DFT results

formula	symmetry	case	theory	remark	result	expt.
Br<sub>4</sub>Ge	I-42m	at 6 GPa	DFT (LDA)	-	V/N 24.3 Å³ per atom	Br4Ge (P21/c) at ambient pressure: volume = 34.68 Å³/atom (93 K, diffraction)
ordered ZnS<sub>0.25</sub>Te<sub>0.75</sub>	P3m1	-	PET-OMat-S (machine-learned potential)	-	compression modulus 46 GPa	-
BPd<sub>2</sub>	I4/mcm	-	PET-MAD-S 1.6 (machine-learned potential)	-	V/N 11.7 Å³ per atom	BPd2 (Pnnm): volume = 12.47 Å³/atom (diffraction)
Cd<sub>5</sub>SSe<sub>5</sub>Zn	P3m1	-2% biaxial strain in the (0001) plane	DFT-PBEsol	-	direction-averaged hole mass m<sub>h</sub> (harmonic mean) 0.169 mₑ; strain-induced change in total energy 6.054 meV/atom; average of the two in-plane principal stresses (tension taken as positive) -1.759 GPa	-
BiGe<sub>2</sub>Pd<sub>8</sub>	C2/m	-	DFT-HSE06	-	computed bandgap energy 0.00 eV	-
Cd5MgSSe5	P3m1	-	DFT-HSE06	-	computed lowest direct bandgap 1.756 eV; median photon energy of the optical transitions 6.107 eV	-
CrHfNaTe<sub>4</sub>	Cm	spins alternating (010) planes	DFT-r2SCAN	-	V/N 31.4 Å³ per atom	-
C2H3N	Cmc21	at 3 GPa	mBEEF	doubtful	direction-averaged hole mass m<sub>h</sub> (harmonic mean) 1.587 mₑ	-
stibnite Sb2S3	Pnma	+2.25% shear strain between [001] and [010]	rev-vdW-DF2	-	effective mass of electrons 0.43 mₑ	-
NbO<sub>6</sub>VZn	Cm	-2% uniaxial strain along [100]	DFT-HSE06	-	computed lowest direct bandgap 4.057 eV; strain-induced change in total energy 2.011 meV/atom; applied uniaxial stress (σ > 0 for tension) -2.492 GPa	-
As<sub>2</sub>Se<sub>3</sub>	C2/m	-2% uniaxial strain along [010]	r2SCAN+D3(BJ)	-	computed lowest direct bandgap 0.881 eV	unstrained As2Se3 (phase not stated): smallest direct gap = 2.0 eV (single crystal, 300 K, optical absorption)
TiSiC2	P63mc	-	DFT-PBEsol	-	heat of formation -0.09 eV/atom	-
Ge<sub>5</sub>HfRh<sub>10</sub>	Pm	-	r2SCAN+SOC	-	computed bandgap energy 0.00 eV	-
Hf2ZrSnS8	P1	at 0.5 GPa	GW (G₀W₀@r2SCAN)	-	computed bandgap energy 1.53 eV	-
Cs2TlAlCl6	P4/mmm, no. 123	-	DFT-PBEsol	-	near-Fermi-level density of states (DOS, window half-width ≈ 0.2 eV) 0.113 states/eV per atom	-
BLaPt<sub>3</sub>	P4mm	-	WC	doubtful: it includes the strain energy of another functional's geometry	heat of formation -0.91 eV/atom	-
ordered HfCoSi<sub>0.5</sub>Ge<sub>1.5</sub>	Amm2	-	DFT-HSE06	-	V/N 15.2 Å³ per atom	-
Co<sub>6</sub>MnV	P-6m2	-	DFT-r2SCAN	-	compression modulus 288 GPa	-
Cr<sub>2</sub>PPtW	P4/mmm	-	MACE-MPA-0 (machine-learned potential)	-	G<sub>H</sub> 80.48 GPa; Young's modulus (Voigt–Reuss–Hill average) 205.9 GPa; Γ-point frequency of the computational cell's topmost phonon branch 639.4 1/cm; Poisson's ratio from the Hill-averaged bulk and shear moduli 0.279	-
CdIn2SiO6	R3	+1.5% uniaxial strain along [0001]	DFT-HSE06	-	computed bandgap energy 2.90 eV	-
Al<sub>8</sub>Cu<sub>3</sub>Ti	C222	at 12 GPa	DFT-r2SCAN	-	near-Fermi-level density of states (DOS, window half-width ≈ 0.4 eV) 0.343 states/eV per atom	-
Zn7S2Te5	R3m	-	DFT-PBEsol	-	V/N 25.4 Å³ per atom	-
Pt<sub>3</sub>Sb<sub>4</sub>Sr<sub>2</sub>Zr	P-4m2	-2.4% biaxial strain in the (001) plane	DFT-PBEsol	-	V/N 23.4 Å³ per atom	-
Ba<sub>2</sub>Bi<sub>5</sub>In	I4mm	-3.6% uniaxial strain along [110], other dimensions held	DFT-PBEsol	-	average nearest-neighbor distance 3.368 Å; shortest Ba–neighbor distance in the first coordination shell 3.477 Å; longest center-to-vertex distance in the Ba coordination polyhedron 3.606 Å	-
CrO<sub>2</sub>V	R-3m	spins parallel	WC	-	total magnetic moment per atom 0.74 μB per atom	-
ordered Cs<sub>1.5</sub>Na<sub>1.5</sub>Bi	P3m1	-	r2SCAN-L	doubtful: it includes the strain energy of another functional's geometry	heat of formation -0.44 eV/atom	-
Co<sub>3</sub>Fe<sub>8</sub>MnNi<sub>4</sub>	P4mm	-	PET-OMat-S (machine-learned potential)	-	heat of formation 0.00 eV/atom	-
GaO<sub>4</sub>Os	P2<sub>1</sub>/c	+1% biaxial strain in the (100) plane, other dimensions held	PET-MAD-S 1.6 (machine-learned potential)	-	strain-induced change in total energy 3.599 meV/atom; average of the two in-plane principal stresses (tension taken as positive) 5.347 GPa	-
VS2H	R3m	-	HSE12s+SOC	-	computed lowest direct bandgap 2.713 eV	-
Al<sub>3</sub>As<sub>2</sub>N	P-3m1	-	DFT-HSE06	-	computed bandgap energy 0.00 eV	-
BeCd<sub>2</sub>Te<sub>3</sub>	Cmc2<sub>1</sub>	-	DFT-r2SCAN	-	heat of formation -0.51 eV/atom	-
ordered RbCdP<sub>0.5</sub>As<sub>0.5</sub>	P3m1	-	DFT-PBEsol	without LO-TO splitting	ω<sub>max</sub>(Γ) 238 1/cm	-